monoclinic Cu3In5 (Pm), -1.5% (001) biaxial strain
functional: DFT-PBEsol
volume: 19 Å³ per atom

tetragonal LaSiGeTaO8 (I-4m2)
functional: DFT-PBEsol
volume: 12 Å³ per atom

orthorhombic AgAlSeS (I2_12_12_1), -1% (001) biaxial strain
functional: DFT-PBEsol
volume: 22 Å³ per atom

Ag3AsS3 (R3c), +3% uniaxial strain along [0001]
functional: SevenNet-l3i5 (machine-learned potential)
remark: doubtful: it relaxed to a cell whose proportions differ from the given one's by over 8%
volume: 23 Å³ per atom
experimental value: unstrained Ag3AsS3 (R3c): volume = 21.03 Å³/atom (300 K, diffraction)

cubic Mn2HgCd (Fm-3m), under uniaxial strain of -2.4% in the [111] direction
functional: DFT-PBE
volume: 18 Å³ per atom

monoclinic BiSbS3 (Cm)
functional: PBE+D3(BJ)
volume: 24 Å³ per atom

CdZnSSe (Pmm2), -1.6% uniaxial strain along [001]
functional: Stillinger-Weber (force field)
volume: 24 Å³ per atom

V6Ni16As7 (Fm-3m)
functional: DFT-PBE
volume: 12 Å³ per atom

orthorhombic AsNbSe4 (Cmmm)
functional: PET-OMat-S (machine-learned potential)
volume: 25 Å³ per atom

β-tridymite SiO2, 4 GPa
functional: SevenNet-0 (machine-learned potential)
volume: 17 Å³ per atom
experimental value: SiO2 (P63/mmc) at ambient pressure: volume = 15.23 Å³/atom (diffraction)

tetragonal CdHgSe2 (P4/mmm), P4/mmm symmetry prior to optimization
functional: DFT (r2SCAN)
volume: 23 Å³ per atom

tetragonal CdTiO2S (P4/mmm)
functional: DFT-PBE
volume: 15 Å³ per atom

orthorhombic Al3As2P (Cmc2_1)
functional: DFT-PBEsol
volume: 22 Å³ per atom

β-Sn3N4 (P63/m)
functional: DFT-PBEsol
volume: 17 Å³ per atom

tetragonal Ta3Al5 (P4/mmm)
functional: DFT-PBE
volume: 16 Å³ per atom

orthorhombic HfSi2O6 (C222), 4 GPa
functional: DFT-PBE
volume: 17 Å³ per atom